Simulation summary

At the r2SCAN meta-GGA level, ordered Cs0.2K0.4Rb0.4F (C2/m) (uniaxial strain ∥ [001]: -1%) shows a unit cell dimension a of 13.18 angstrom, a unit cell dimension b of 3.948 angstrom, a c of 9.581 angstrom, a volumetric mass density of 3.636 g/cm^3, a mean nearest-neighbour distance of 2.717 angstrom and a minimum first-shell coordination distance d_min of K of 2.650 angstrom.
According to r2SCAN meta-GGA, normal spinel Mg2SnO4 (Fd-3m) has a volumetric mass density of 4.888 g/cm^3, a mean nearest-neighbour distance of 2.002 angstrom, a unit cell dimension a of 8.566 angstrom and an average distance d_avg from Sn to the 4 nearest atoms of 1.972 angstrom. As measured, it has a density of 4.74 g/cm³ and a = 8.6 Å (H1_1 (spinel type), diffraction).
According to DFT (PBEsol), 3R-AgInO2 (+0.8% (11-20) biaxial strain) has a mean atomic volume of 14.8 Å³ per atom. In experiments on unstrained AgInO2 (R-3m), the volume is 14.63 Å³/atom (diffraction).
According to SCAN+rVV10, ordered Ga0.25In0.75P0.25As0.75 (Cm) has a calculated energy band gap of 0.18 eV.
According to ωB97X, BaLaNO (R3m) (+1% (10-10) biaxial strain) has a calculated min. direct gap of 6.703 eV.
According to r2SCAN meta-GGA, ordered Zn0.5Cd0.25Hg0.25Se (I-42m) (remark: doubtful) has a total (electronic + ionic) dielectric constant of 12.6.
According to DFT-LDA, InHS (P-1) has a calculated energy band gap of 1.20 eV.
According to MS2, SnZr3STe7 (P3m1) (-1.2% (0001) biaxial strain) has a DOS within ~0.4 eV of E_F of 0.317 states/eV per atom.
At the DFT (PBEsol) level, marcasite-type RuAs2 (Pnnm) shows a mean atomic volume of 16.6 Å³ per atom. Experiment gives it a volume of 16.61 Å³/atom (diffraction).
According to r2SCAN meta-GGA, Sr4Zr3PbO12 (P-1) has a total (electronic + ionic) dielectric constant of 30.1.
At the r2SCAN meta-GGA level, RuZn6 (Fm-3m) shows a room-temperature resistivity of 47.9 μΩ cm.
At the HSE06 hybrid DFT level, NbMo4Pt2Ru (P-4m2) shows a calculated energy band gap of 0.00 eV.
At the r2SCAN meta-GGA level, FePTe (P21/c) shows a calculated energy band gap of 1.04 eV.
At the r2SCAN meta-GGA level, BeZn3TeS3 (Cm) shows a total (electronic + ionic) dielectric constant of 9.1.
At the r2SCAN meta-GGA level, TiRuAuPt (Pmmm) shows an enthalpy of formation of -0.49 eV atom⁻¹.
According to HSE06 hybrid DFT, BeZnSn2As4 (I-4) (same cell size and shape as BeCdSn2As4) has a calculated energy band gap of 0.89 eV.
At the r2SCAN meta-GGA level, L12 Pt3Ag (Pm-3m) shows a lowest Γ-point phonon frequency excluding acoustic modes (imaginary reported as negative) of 120.9 cm⁻¹.
According to DFT (PBEsol), Mg3NSb (Pm-3m) (at 4 GPa) has a lowest Γ-point phonon frequency excluding acoustic modes (imaginary reported as negative) of 167.5 cm⁻¹, an average κ_L at 300 K of 10.21 W/m·K and a directionally averaged lattice thermal conductivity at 300 K without isotope scattering of 10.54 W/m·K.
At the HSE06 hybrid DFT level, ordered Si0.25Ge0.75O2 (P-4) shows a mean atomic volume of 16.1 Å³ per atom.
According to MACE-MPA-0 (machine-learned potential), Ba2MgIn3 (Cm) (at 0.5 GPa) has a mean atomic volume of 32.6 Å³ per atom.
According to DFT-LDA, Cu2SnSb (R3m) (same cell size and shape as Au2SnSb) has a calculated energy band gap of 0.00 eV.
According to HSE06+D3, YHBrI (P63mc) (at 1 GPa) has a unit cell dimension a of 3.872 angstrom, a c of 14.55 angstrom, a volumetric mass density of 5.216 g/cm^3, a mean nearest-neighbour distance of 2.610 angstrom, a minimum first-shell coordination distance d_min of I of 3.060 angstrom and a d_max from I to its first coordination shell of 3.083 angstrom.
According to DFT (PBEsol), In5AlAs3Bi3 (P3m1) (uniaxial strain ∥ [11-20]: -3%) (remark: without LO-TO splitting) has a highest Γ-point phonon frequency of 335 cm⁻¹.
At the r2SCAN meta-GGA level, NaAlAsH (P63mc) (under an applied pressure of 3 GPa) shows a total (electronic + ionic) dielectric constant of 9.1.
According to r2SCAN meta-GGA, V2Ru3Zn (P4/mmm) (-2.4% [001] uniaxial strain, lateral dimensions fixed) has a mean nearest-neighbour distance of 2.528 angstrom, a minimum first-shell coordination distance d_min of Zn of 2.611 angstrom and a d_max from Zn to its first coordination shell of 2.991 angstrom.
At the WC level, AgCuAl (Ama2) shows a DOS within ~0.2 eV of E_F of 0.259 states/eV per atom.
At the DFT-LDA level, Li2CdSiSeSTe2 (Cm) (remark: doubtful) shows an effective mass of electrons of 0.25 m_0.
According to GW (G₀W₀@PBEsol), LiTiRhSi (F-43m) has a calculated energy band gap of 1.45 eV.
At the r2SCAN meta-GGA level, Li3PSe4 (P-43m) shows a m_h* (harmonic average over directions) of 1.713 m_0.
According to AM05, ScZrRuFe (F-43m) has a mean atomic volume of 15.6 Å³ per atom.
At the SCAN+rVV10 level, ordered In0.5Ga0.5S0.75Te0.25 (Cm) shows a calculated energy band gap of 1.12 eV.
At the HSE06 hybrid DFT level, tetragonal BaO2 (I4/mmm) (+1.5% [110] uniaxial strain, lateral dimensions fixed) shows a calculated energy band gap of 3.76 eV.